First-principles data

- hexagonal NbB<sub>2</sub>, at p = 2 GPa: PBEsol mean density of states in a window of roughly ±0.2 eV centred on E<sub>F</sub> 0.336 states/eV per atom, Fermi velocity averaged over the Fermi surface 8.302 10⁵ m/s, direction-averaged Drude plasma frequency 8.559 eV, unscreened plasma energy in the basal plane 8.405 eV, ω<sub>p</sub> ∥ c 8.858 eV, directionally averaged resistivity–mean free path product 6.011 10⁻¹⁶ Ω m²
- wurtzite ZnS, -0.5% axial strain in the [0001] direction: PBEsol average Poisson strain 0.120 %
- AgSn3 (space group P-3m1), on the lattice of AgIn3: PBEsol (remark: doubtful) Fermi velocity averaged over the Fermi surface 9.223 10⁵ m/s
- zinc-blende ZnTe: PBEsol (remark: without LO-TO splitting) maximum zone-center phonon frequency (no LO-TO splitting) 182 1/cm; vs lab value: highest zone-centre phonon 176.8 cm⁻¹ (inelastic neutron scattering at room temperature)
- O3-NaRhO<sub>2</sub>, (0001) in-plane biaxial strain of +2%: PBEsol shear sound speed (polycrystalline) 3.442 km s⁻¹, θ<sub>D</sub> from elastic constants 511.2 K
- trigonal GaInBP<sub>3</sub> (space group P3m1): PBEsol (remark: doubtful: the gap is so narrow that the bands may be inverted) average electron effective mass 0.14 m_e
- rhombohedral ordered Ga<sub>0.5</sub>Al<sub>0.5</sub>N (space group R3m), at p = 3 GPa: PBEsol volume strain ε<sub>V</sub> -1.475 %
- wurtzite CdTe, at p = 4.5 GPa: r2SCAN volume strain ε<sub>V</sub> -8.634 %
- trigonal Ta<sub>2</sub>Ag (space group P-3m1): RPBE (remark: doubtful: it includes the strain energy of another functional's geometry) ΔE<sub>f</sub> 0.43 eV/atom
- half-Heusler MgPtSb (space group F-43m): LAK mean density of states in a window of roughly ±0.2 eV centred on E<sub>F</sub> 0.396 states/eV per atom, Fermi velocity averaged over the Fermi surface 8.414 10⁵ m/s
- B2 TiRu (space group Pm-3m), +1% biaxial strain in the (001) plane: PBEsol average volume per atom 14.3 Å3/atom; vs lab value: unstrained TiRu (Pm-3m): volume 14.42 Å³/atom (diffraction)
- AlB2-type ZrB<sub>2</sub>: r2SCAN c-axis resistivity scaling figure of merit (ρ<sub>0λ</sub>) 25.43 10⁻¹⁶ Ω m²
- zinc-blende CdS, (110) in-plane biaxial strain of +2.25%, no out-of-plane cell relaxation: PBEsol total energy per atom referenced to zero strain 9.593 meV atom⁻¹, mean biaxial stress (tension positive) 2.811 GPa
- hcp Mg, at p = 2 GPa: PBEsol (remark: without LO-TO splitting) maximum zone-center phonon frequency (no LO-TO splitting) 274 1/cm; vs lab value: Mg (hcp, P63/mmc) at ambient pressure: highest zone-centre phonon 7.23 THz (290 K, Γ3+ mode, from force-constant fit to measured phonon data)
- rock-salt TiC (space group Fm-3m), at 3 GPa: MS2 computed electronic band gap 0.00 eV
- NaInSe2 (space group R-3m), -2.4% biaxial strain in the (0001) plane: PBEsol second-order elastic constant C<sub>33</sub> 71.29 GPa, second-order elastic constant C<sub>44</sub> 23.96 GPa, total energy per atom referenced to zero strain 10.05 meV atom⁻¹, mean biaxial stress (tension positive) -2.706 GPa, isotropic Poisson ratio (VRH) 0.263, longitudinal acoustic velocity (polycrystalline average) 4.027 km s⁻¹